Computed values

Calculations on cubic ordered Ba0.75Ca0.25Br2 (space group Pm-3m) with DFT-LDA yield a theoretical minimum direct band gap of 3.564 eV.
Calculations on orthorhombic B2 Co1 Ni1 (space group Amm2) ((001) plane strained biaxially by +3%) with GGA-PBEsol (remark: doubtful) yield a half-trace of the in-plane stress tensor (compression negative) of 13.51 GPa.
Calculations on cubic Au1 Cl6 Na2 Y1 (space group Fm-3m) with WC yield a hole conductivity effective mass (directional harmonic mean) of 0.802 mₑ.
Calculations on CaMg4Y (space group P-6m2) (+0.8% biaxial strain in the (0001) plane) with GGA-PBEsol yield a strain perpendicular to the (0001) plane of -0.463 %.
With TPSS, we obtain for MnPdPtCo (space group P4mm) a ΔEf of -0.1 eV per atom.
With PBE+D2, we obtain for In4Se3S (space group P3m1) (remark: doubtful: it includes the strain energy of another functional's geometry) a ΔEf of -0.3 eV per atom.
Calculations on cubic N1 Sn1 (space group Fm-3m) with GGA-PBEsol yield a density of electronic states g(E) within roughly 0.2 eV on either side of the Fermi level of 0.456 states/eV per atom, a ⟨vF⟩ of 8.135 10⁵ m/s, a Hill shear modulus of 47.38 GPa, an E_Hill of 128.2 GPa, an elastic stiffness coefficient c11 of 207.4 GPa and an elastic stiffness coefficient c12 of 114.6 GPa.
With GFN1-xTB (tight binding), we obtain for rhombohedral C5 Si4 Ti1 (space group R3m) a mean atomic volume of 11 Å^3/atom.
With GGA-PBEsol, we obtain for HfTiV2O8 (space group Pm) a cell parameter a of 5.867 Å, a lattice parameter b of 3.801 Å, a c of 8.937 Å, a ρ of 3.801 g/cm3, a ⟨dNN⟩ of 1.829 Å and an angle β between the conventional lattice vectors a and c of 90.63 °.
With GGA-PBEsol, we obtain for rock-salt indium phosphide (space group Fm-3m) a density of electronic states g(E) within roughly 0.2 eV on either side of the Fermi level of 0.525 states/eV per atom, a ⟨vF⟩ of 7.440 10⁵ m/s, a Hill shear modulus of 38.68 GPa, an E_Hill of 100.8 GPa, an elastic stiffness coefficient c11 of 166.2 GPa and an elastic stiffness coefficient c12 of 44.43 GPa. In experiments on InP (F-43m), the Young's modulus is 95 GPa (polycrystal). In experiments on InP (zincblende, F-43m), the shear modulus is 36.5 GPa (isotropic polycrystal average).
Calculations on tetragonal As1 I1 O2 Th2 (space group P4mm) with DFT-LDA yield a mean atomic volume of 20 Å^3/atom.
Calculations on trigonal Ag3 Cs5 (space group P3m1) with PET-OMat-S (machine-learned potential) yield a ΔEf of 0.1 eV per atom.
Calculations on CsCl-type MnHg (space group Pm-3m) (+3% biaxial strain in the (111) plane, other dimensions held) with GGA-PBE yield a ⟨dNN⟩ of 2.866 Å, a shortest Mn–neighbor distance in the first coordination shell of 2.866 Å and a longest Mn–X distance (X = first-shell neighbor) of 2.942 Å.
With GFN1-xTB (tight binding), we obtain for tetragonal ordered Ge0.5Si0.5C (space group P-4m2) ((001) plane strained biaxially by -1.5%) a mean atomic volume of 12 Å^3/atom.
With GGA-PBE, we obtain for cubic Ni1 Si1 Ti1 (space group F-43m) a hole conductivity effective mass (directional harmonic mean) of 1.138 mₑ.
With GGA-PBE, we obtain for α-tungsten a ρ of 18.91 g/cm3, a ⟨dNN⟩ of 2.758 Å, a cell parameter a of 3.184 Å and a W-site bond length averaged over the 8 nearest neighbours of 2.758 Å. When it is measured, the density is 19.3 g/cm³ (bulk) and a = 3.163 Å (bcc).
With MACE-MPA-0 (machine-learned potential), we obtain for cubic manganese (space group Im-3m) (remark: not the ground state) a Hill shear modulus of 77.23 GPa, an E_Hill of 189.3 GPa, an elastic stiffness coefficient c11 of 161.3 GPa, an elastic stiffness coefficient c12 of 91.64 GPa, an elastic stiffness coefficient c44 of 130.5 GPa and a VRH Poisson's ratio of 0.225. Experimentally, Mn (complex cubic, I-43m) has a shear modulus of 82.6 GPa (polycrystal) and a Young's modulus of 201 GPa. Experimentally, Mn (α, complex cubic, I-43m) has a Poisson's ratio of 0.24.
Calculations on trigonal tantalum carbide (space group P3m1) with DFT-LDA yield a density of electronic states g(E) within roughly 0.2 eV on either side of the Fermi level of 0.468 states/eV per atom.
Calculations on tetragonal ordered Hf0.5Zr0.5N (space group P4/mmm) (P = 3 GPa) with GGA-PBEsol yield a lowest zone-center optical phonon frequency (negative if imaginary) of 179.7 1/cm.
Calculations on rhombohedral ordered Ta0.5Nb0.5P (space group R-3m) with TPSS (remark: doubtful) yield a ⟨vF⟩ of 5.879 10⁵ m/s.
Calculations on monoclinic N8 Si5 Zr1 (space group Pm) with AM05 yield a hole conductivity effective mass (directional harmonic mean) of 1.131 mₑ.
Calculations on LiBiO2 (space group P4mm) (+4.5% biaxial strain in the (100) plane, other dimensions held) with PBE+D3(BJ) yield a ⟨dNN⟩ of 2.082 Å, a shortest Li–neighbor distance in the first coordination shell of 2.004 Å and a longest Li–X distance (X = first-shell neighbor) of 2.068 Å.
With PET-MAD-S 1.6 (machine-learned potential), we obtain for beta-silicon nitride ((0001) plane strained biaxially by +1.5%) an E_strain of 7.771 meV atom⁻¹ and a half-trace of the in-plane stress tensor (compression negative) of 7.908 GPa.
With GGA-PBE, we obtain for fcc silver (+1% uniaxial deformation along [001]) a mean atomic volume of 18 Å^3/atom. When unstrained Ag (Fm-3m) is measured, the volume is 17.06 Å³/atom (diffraction).